Computed values

As measured, La2Co3 (Cmce) has a = 4.853, b = 10.35, c = 7.801 Å (diffraction, on the paper's own axes). La2Co3 (space group Cmce) was studied in DFT-PBE, where its lattice constant a equals 4.770 Å, its length of lattice vector b equals 10.31 Å, its lattice parameter c equals 7.806 Å, its density equals 7.866 g/cm3, its avg. NN distance rNN equals 2.617 Å and its shortest Co–neighbor distance in the first coordination shell equals 2.385 Å.
Ga4Sb3P (space group P-43m) was studied in DFT-PBEsol, where its lattice constant a equals 5.935 Å, its density equals 5.363 g/cm3, its avg. NN distance rNN equals 2.499 Å, its shortest P–neighbor distance in the first coordination shell equals 2.425 Å and its longest P–X distance (X = first-shell neighbor) equals 2.425 Å.
Within DFT-r2SCAN, ZrTi6PtSi8 (space group Pm) (+0.75% uniaxial strain along [001]) is found to have a lattice constant a of 5.011 Å, a length of lattice vector b of 3.673 Å, a lattice parameter c of 13.21 Å, a density of 5.450 g/cm3, an avg. NN distance rNN of 2.488 Å and a shortest Si–neighbor distance in the first coordination shell of 2.399 Å.
Co3Al (space group P-3m1) was studied in DFT-PBE, where its lattice constant a equals 2.593 Å, its lattice parameter c equals 7.939 Å, its density equals 7.322 g/cm3, its avg. NN distance rNN equals 2.474 Å, its shortest Al–neighbor distance in the first coordination shell equals 2.510 Å and its longest Al–X distance (X = first-shell neighbor) equals 2.593 Å.
LuYOsMg (space group F-43m) was studied in DFT-PBEsol, where its lattice constant a equals 6.913 Å, its density equals 9.617 g/cm3, its avg. NN distance rNN equals 2.994 Å, its shortest Os–neighbor distance in the first coordination shell equals 2.994 Å and its longest Os–X distance (X = first-shell neighbor) equals 2.994 Å.
In the lab, unstrained CdSnP2 (chalcopyrite, I-42d) shows a density of 4.853 g/cm³ (X-ray). Within DFT-PBEsol, CdSnP2 (space group R3m) (-0.75% uniaxial strain along [0001]) is found to have a lattice constant a of 4.174 Å, a lattice parameter c of 20.06 Å, a density of 4.824 g/cm3, an avg. NN distance rNN of 2.497 Å, a shortest Cd–neighbor distance in the first coordination shell of 2.484 Å and a longest Cd–X distance (X = first-shell neighbor) of 2.615 Å.
Within DFT-PBE, GeSi2N4 (space group Pm) (+3% biaxial strain in the (001) plane) is found to have a lattice constant a of 8.019 Å, a length of lattice vector b of 3.074 Å, a lattice parameter c of 7.748 Å, a density of 3.748 g/cm3, an avg. NN distance rNN of 1.772 Å and a shortest Si–neighbor distance in the first coordination shell of 1.740 Å.
Within DFT-PBE, Ti3RuNi2As3 (space group Amm2) is found to have a lattice constant a of 3.719 Å, a length of lattice vector b of 11.02 Å and a lattice parameter c of 6.305 Å.
Within DFT-PBEsol, HgGeO3 (space group R32) (-2% biaxial strain in the (0001) plane) is found to have a lattice constant a of 5.394 Å, a lattice parameter c of 13.70 Å, a density of 9.276 g/cm3, an avg. NN distance rNN of 1.978 Å, a shortest Hg–neighbor distance in the first coordination shell of 2.174 Å and a longest Hg–X distance (X = first-shell neighbor) of 2.174 Å.
Within DFT-PBEsol, Na4SSe (space group P4/mmm) is found to have a lattice constant a of 4.685 Å, a lattice parameter c of 6.638 Å, a density of 2.314 g/cm3, an avg. NN distance rNN of 2.852 Å, a shortest Na–neighbor distance in the first coordination shell of 2.843 Å and a longest Na–X distance (X = first-shell neighbor) of 3.415 Å.
HfSnS3Se (space group Cm) was studied in PBE+D3(BJ), where its lattice constant a equals 13.21 Å, its length of lattice vector b equals 3.664 Å, its lattice parameter c equals 6.444 Å, its density equals 5.669 g/cm3, its avg. NN distance rNN equals 2.570 Å and its lattice angle β of the conventional cell equals 117.5 deg.
ordered GeSe0.5S0.5 (space group Pmc21) was studied in rev-vdW-DF2, where its lattice constant a equals 3.788 Å, its length of lattice vector b equals 4.348 Å, its lattice parameter c equals 10.83 Å, its density equals 4.773 g/cm3, its avg. NN distance rNN equals 2.485 Å and its shortest Ge–neighbor distance in the first coordination shell equals 2.432 Å.
Within DFT-PBEsol, PtSi5C5Sn (space group P3m1) is found to have a lattice constant a of 3.167 Å, a lattice parameter c of 17.05 Å, a density of 5.768 g/cm3 and an avg. NN distance rNN of 1.935 Å.
Within PBE+U, Na3VGe2O7 (space group P63/mmc) is found to have a lattice constant a of 5.641 Å and a lattice parameter c of 14.20 Å.
WMoSe4 (space group P-6m2) was studied in rev-vdW-DF2, where its lattice constant a equals 3.303 Å, its lattice parameter c equals 13.06 Å, its density equals 8.013 g/cm3 and its avg. NN distance rNN equals 2.543 Å.
Within DFT-PBE, TmTbNi14Ga3 (space group R3m) is found to have a lattice constant a of 8.296 Å and a lattice parameter c of 12.33 Å.
Within DFT-PBEsol, SnPb3S4 (space group Cmmm) (at 2 GPa) is found to have a lattice constant a of 8.208 Å, a length of lattice vector b of 11.60 Å, a lattice parameter c of 4.102 Å, a density of 7.385 g/cm3, an avg. NN distance rNN of 2.883 Å and a shortest S–neighbor distance in the first coordination shell of 2.863 Å.
In2Sn5 (space group C2/m) was studied in DFT-PBE, where its lattice constant a equals 4.832 Å, its length of lattice vector b equals 4.351 Å, its lattice parameter c equals 18.75 Å, its density equals 6.947 g/cm3, its avg. NN distance rNN equals 3.240 Å and its lattice angle β of the conventional cell equals 93.69 deg.
Within DFT-PBE, PbGe9 (space group Imm2) is found to have a lattice constant a of 4.154 Å, a length of lattice vector b of 20.85 Å, a lattice parameter c of 5.915 Å, a density of 5.582 g/cm3, an avg. NN distance rNN of 2.523 Å and a shortest Pb–neighbor distance in the first coordination shell of 2.704 Å.
Within DFT-PBEsol, Sc2InN3 (space group P-3m1) is found to have a lattice constant a of 3.222 Å, a lattice parameter c of 7.779 Å, a density of 5.860 g/cm3 and an avg. NN distance rNN of 2.250 Å.
Within DFT-PBEsol, Ba2FeNbO6 (space group P4/mmm) (remark: not the ground state) is found to have a lattice constant a of 3.984 Å, a lattice parameter c of 8.203 Å, a density of 6.623 g/cm3 and an avg. NN distance rNN of 2.132 Å.
Experiment gives Pt2Si3 (P63/mmc) a = 3.841, c = 11.924 Å (film, X-ray diffraction). Within DFT-PBE, Pt2Si3 (space group P63/mmc) (+2.4% biaxial strain in the (0001) plane) is found to have a lattice constant a of 4.034 Å, a lattice parameter c of 11.95 Å, a density of 9.357 g/cm3, an avg. NN distance rNN of 2.487 Å, a shortest Pt–neighbor distance in the first coordination shell of 2.434 Å and a longest Pt–X distance (X = first-shell neighbor) of 2.726 Å.
Within DFT-PBE, TaWMo (space group Fmm2) is found to have a lattice constant a of 3.211 Å, a length of lattice vector b of 4.588 Å, a lattice parameter c of 13.55 Å, a density of 15.33 g/cm3, an avg. NN distance rNN of 2.742 Å and a shortest W–neighbor distance in the first coordination shell of 2.717 Å.
Experiment gives Co4Hf4Si7 (I4/mmm) a = 12.73, c = 5.02 Å (Co4Zr4Ge7 type). Co4Hf4Si7 (space group I4/mmm) was studied in DFT-PBEsol, where its lattice constant a equals 12.74 Å, its lattice parameter c equals 4.988 Å, its density equals 9.405 g/cm3, its avg. NN distance rNN equals 2.448 Å, its shortest Hf–neighbor distance in the first coordination shell equals 2.685 Å and its longest Hf–X distance (X = first-shell neighbor) equals 3.504 Å.
Within DFT-PBEsol, Ga2Al2P3As (space group Pm) (+2.4% uniaxial strain along [100]) is found to have a lattice constant a of 6.906 Å, a length of lattice vector b of 3.868 Å, a lattice parameter c of 12.85 Å, a density of 3.547 g/cm3, an avg. NN distance rNN of 2.378 Å and a shortest Ga–neighbor distance in the first coordination shell of 2.359 Å.
Within DFT-PBE, Ca2Ni6P5 (space group I4/mmm) is found to have a lattice constant a of 3.869 Å and a lattice parameter c of 23.80 Å.
KBa3V4O12 (space group Pmmm) was studied in PBE+U, where its lattice constant a equals 5.631 Å, its length of lattice vector b equals 5.638 Å and its lattice parameter c equals 7.839 Å.
Within DFT-PBEsol, Ti2CdP2 (space group P4mm) (at 10 GPa) is found to have a lattice constant a of 3.947 Å, a lattice parameter c of 5.837 Å, a density of 4.932 g/cm3 and an avg. NN distance rNN of 2.396 Å.
As measured, unstrained BaPb2C2O6F2 (R-3m) has a = 5.186, c = 23.488 Å (293 K, diffraction). Within rev-vdW-DF2, BaPb2C2O6F2 (space group R-3m) (-0.75% biaxial strain in the (10-10) plane) is found to have a lattice constant a of 5.212 Å, a lattice parameter c of 23.06 Å, a density of 6.561 g/cm3, an avg. NN distance rNN of 1.710 Å, a shortest C–neighbor distance in the first coordination shell of 1.298 Å and a longest C–X distance (X = first-shell neighbor) of 1.300 Å.
Within DFT-PBE, Cr4Co8Ga3Al (space group R-3m) is found to have a lattice constant a of 4.042 Å and a lattice parameter c of 39.62 Å.
BaTaNb2O6 (space group Amm2) was studied in DFT (LDA), where its lattice constant a equals 2.928 Å, its length of lattice vector b equals 11.77 Å, its lattice parameter c equals 7.298 Å, its density equals 7.924 g/cm3 and its avg. NN distance rNN equals 2.053 Å.
Ga4Al3P7 (space group R3m) was studied in DFT-PBE, where its lattice constant a equals 3.893 Å, its lattice parameter c equals 66.73 Å, its density equals 3.279 g/cm3, its avg. NN distance rNN equals 2.382 Å, its shortest Ga–neighbor distance in the first coordination shell equals 2.383 Å and its longest Ga–X distance (X = first-shell neighbor) equals 2.391 Å.